DFT results

Task: estimate the DFT-r2SCAN result for trigonal H1 Ir2 (space group P-31m, #162).
Answer: net spin moment 0.0 μ_B/atom

Task: estimate the DFT-r2SCAN result for monoclinic H1 Nb2 Te6 W1 (space group Cm, #8).
Answer: net spin moment 0.0 μ_B/atom

Q: What does DFT-HSE06 give for orthorhombic sodium hydroselenide (NaHSe) (space group Pmc2₁, #26)?
A: The theoretical bandgap is 3.1 eV.

Task: estimate the r²SCAN, from the elastic constants result for delafossite copper indium oxide.
Answer: longitudinal sound velocity vl (polycrystalline average) 5.50 km/s, polycrystalline transverse sound velocity 2.49 km/s and elastic Debye temperature 339 K

Task: estimate the r²SCAN+rVV10 result for rhombohedral Ba2 I1 Sb1 (space group R-3m, #166).
Answer: calculated density 4.81 g/cm^3 and cohesive energy 3.85 eV atom⁻¹

Q: What does r²SCAN, of the electrons alone, at long wavelengths give for trigonal F6 Na3 Tl1 (space group P-31c, #163)?
A: The optical index n is 1.420 and the birefringence is 0.013.

Q: What does DFT-r2SCAN give for hexagonal Hf1 Te1 (space group P-6m2, #187)?
A: The cell volume per atom is 23 Å³ per atom.

Task: estimate the DFT-r2SCAN result for monoclinic Ga1 Nb2 V3 (space group Cm, #8).
Answer: vF 1.53 10⁵ m/s

Q: What does DFT-r2SCAN give for KCuP3 (space group Cmmm)?
A: The net spin moment is 0.0 μ_B/atom.

Task: estimate the DFT-r2SCAN result for tetragonal Lu2 Ni4 P3 Si1 (space group P4mm, #99).
Answer: ΔEf -1.0 eV atom⁻¹

Task: estimate the r²SCAN+rVV10 result for monoclinic F6 Nb1 O2 W1 (space group Cm, #8).
Answer: net spin moment 0.0 μ_B/atom

Q: What does r²SCAN+rVV10 give for Y3GaC (space group Pm-3m)?
A: The ΔEf is -0.6 eV atom⁻¹.

Q: What does DFT-r2SCAN give for monoclinic As1 Rh1 Sb1 (space group P2₁/c, #14)?
A: The ΔEf is -0.6 eV atom⁻¹.

Task: estimate the DFT-r2SCAN result for tetragonal vanadyl arsenate (VO(AsO₄)) (space group P4/n, #85).
Answer: ΔEf -1.9 eV atom⁻¹

Task: estimate the DFT-PBEsol result for YCoAlSi (space group Cmcm).
Answer: cell volume per atom 17 Å³ per atom

Q: What does DFT-r2SCAN give for cubic Ag1 Au1 Li2 (space group Fm-3m, #225)?
A: The cell volume per atom is 15 Å³ per atom.

Q: What does DFT-r2SCAN give for tetragonal zirconium silicon sulfide (ZrSiS) (space group P4/nmm, #129)?
A: The cell volume per atom is 17 Å³ per atom.
As measured, ZrSiS (P4/nmm) has a volume of 16.95 Å³/atom (diffraction).

Task: estimate the DD-r²SCANH with spin-orbit coupling result for Sr3O2I2 (space group C2/m).
Answer: theoretical bandgap 5.3 eV

Task: estimate the r²SCAN+rVV10 result for KAg2SbS4 (space group I-42m).
Answer: lowest optical phonon frequency -10 cm-1 and max. Gamma-point phonon frequency (incl. LO/TO splitting) 391 cm-1

Q: What does r²SCAN+rVV10 give for orthorhombic Ag5 Cl2 P1 Se4 (space group Amm2, #38)?
A: The theoretical bandgap is 1.2 eV.

Task: estimate the r²SCAN+rVV10 result for monoclinic Cs2 I6 La1 Li1 (space group C2/m, #12).
Answer: calculated density 4.44 g/cm^3, ΔE vs. competing phases 12 meV/atom and cohesive energy 3.31 eV atom⁻¹
When Cs2 I6 La1 Li1 (elpasolite, Fm-3m) is measured, the density is 4.3 g/cm³ (approximate value, Ce-doped).

Q: What does DFT-r2SCAN give for orthorhombic Ba1 Cd4 Sr1 (space group Imm2, #44)?
A: The cell volume per atom is 31 Å³ per atom.

Task: estimate the r²SCAN+rVV10, from the optical spectrum result for BaCdBi2 (space group I4/mmm).
Answer: ωp,intra 3.65 eV

Q: What does r²SCAN, initial state alone give for monoclinic Cs2 Te5 Zn2 (space group C2/m, #12) (element: Te)?
A: The average Te 3d5/2 binding energy in the initial-state approximation is 571.30 eV and the range of initial-state Te 3d5/2 binding energies across sites is 1.47 eV.